Computed values

FeNi in Pmmn, #59, -1% (001) biaxial strain by DFT-LDA -> net magnetization 1.53 μ_B/atom [observed: unstrained Fe0.5Ni0.5 (alloy, Fm-3m): saturation moment per atom 1.69 μB (experimental value quoted from Swartzendruber et al.)]
Ag4Cr3NiO8 in P2/m by DFT (r2SCAN) -> largest single-site spin moment (m_max) 2.860 μ_B
GaN in P-6m2, #187 by vdW-DF-C09 (remark: doubtful: it relaxed to a cell whose proportions differ from the given one's by over 8%) -> G_VRH 49.09 GPa, Hill Young's modulus E_H 128.0 GPa, c11 380.2 GPa, c12 225.5 GPa, c13 34.59 GPa [observed: GaN (P63mc): Young's modulus 308 GPa (single crystal); GaN (wurtzite, P63mc): shear modulus 121 GPa (single crystal, indentation)]
SbTaAs2Cl2 in P3m1 by DFT (PBE) -> density of states within about 0.2 eV of the Fermi energy 0.772 states/eV per atom